- Ca2CdGeO5 (Pmm2): PET-OMAD-S (machine-learned potential) volume per atom 19.5 Å³/atom
- orthorhombic barium bromide, 2 GPa: SevenNet-0+D3(BJ) (machine-learned potential) volume per atom 31.8 Å³/atom [experimental value: BaBr2 (Pnma) at ambient pressure: volume 33.90 Å³/atom (diffraction)]
- AgGaSSe (Pm): LDA volume per atom 18.5 Å³/atom
- LuGaO3 (P3m1), ε_biax = -3.6% in the (0001) plane: RPBE+D3 volume per atom 12.7 Å³/atom
- Ge2BiSb3Te8 (Cm): rev-vdW-DF2 volume per atom 31.5 Å³/atom
- Sr2TiMoO6 (I4/m), ε_biax = -1% in the (110) plane: GGA-PBEsol volume per atom 11.9 Å³/atom
- Na2TaNbO6 (Fm-3m), uniaxially strained by +2% along [110]: r²SCAN volume per atom 12.4 Å³/atom
- MgZn5O6 (R3), ε_biax = -1% in the (0001) plane: MACE-MPA-0 (machine-learned potential) volume per atom 12.2 Å³/atom
- Ga5PAs2Sb2 (R3m): PET-OMat-S (machine-learned potential) volume per atom 25.6 Å³/atom
- W3MoS6Se2 (Imm2), ε_biax = -1% in the (010) plane: PET-MAD-S 1.6+D3(BJ) (machine-learned potential) volume per atom 18.3 Å³/atom
- SnSi5Ge6 (Cm), uniaxially strained by -2.4% along [100]: GFN1-xTB (tight binding) volume per atom 23.5 Å³/atom
- WMoSe2Te2 (P3m1): MACE-MPA-0+D3(BJ) (machine-learned potential) volume per atom 22.3 Å³/atom
- Al6N5P (P3m1): GGA-PBEsol volume per atom 11.7 Å³/atom
- ZrO2 (zirconia) (Pca21): rigid-ion Morse (force field) volume per atom 11.4 Å³/atom [experimental value: volume 11.28 Å³/atom (diffraction)]
- GeSi7C8 (R3m): PET-OMat-S+D3(BJ) (machine-learned potential) volume per atom 10.5 Å³/atom
- Zn3PAs (Cmme), 8 GPa: r²SCAN volume per atom 17.4 Å³/atom
- TaNb2N3 (Amm2): GGA-PBE volume per atom 10.9 Å³/atom
- InGa5N6 (Cm): GGA-PBEsol volume per atom 12.0 Å³/atom
- LiLaRu2O6 (Imm2): GGA-PBEsol (remark: doubtful) volume per atom 11.1 Å³/atom
- AgBi2S3Br (P21/m), uniaxially strained by +1.2% along [100]: GGA-PBEsol volume per atom 23.4 Å³/atom
- hcp hafnium: GGA-PBE volume per atom 22.4 Å³/atom [experimental value: volume 22.35 Å³/atom (diffraction)]
- rock-salt lanthanum arsenide (Fm-3m), 4 GPa: GGA-PBEsol volume per atom 27.1 Å³/atom [experimental value: LaAs (Fm-3m) at ambient pressure: volume 29.09 Å³/atom (diffraction)]
- Mo2CoNiP2 (P-62m), 3 GPa: GGA-PBE volume per atom 12.1 Å³/atom
- 21R-zinc sulfide, initial symmetry R3m, configuration 1: PET-OMat-S (machine-learned potential) volume per atom 20.2 Å³/atom [experimental value: ZnS (10-layer polytype, P63mc): volume 19.76 Å³/atom (diffraction)]
- 1T-hafnium diselenide (P-3m1): r2SCAN+rVV10 volume per atom 25.2 Å³/atom
- La2PbHfO6 (R-3), at 8 GPa: MACE-MPA-0 (machine-learned potential) volume per atom 15.4 Å³/atom
- B1 germanium carbide: GGA-PBEsol volume per atom 10.2 Å³/atom
- Sn4S3Se2Te3 (Pm): PBE+D3(BJ) volume per atom 26.6 Å³/atom
- Pt3Ni4Ge3Si (P3m1), ε_biax = +1.6% in the (0001) plane: MACE-MPA-0 (machine-learned potential) volume per atom 14.5 Å³/atom
- InScNAs (P3m1): r²SCAN volume per atom 20.5 Å³/atom
- ScNbSn4 (F222): revPBE volume per atom 23.0 Å³/atom
- Sr2ScMn3O7 (Pmmm): PBE+U volume per atom 13.3 Å³/atom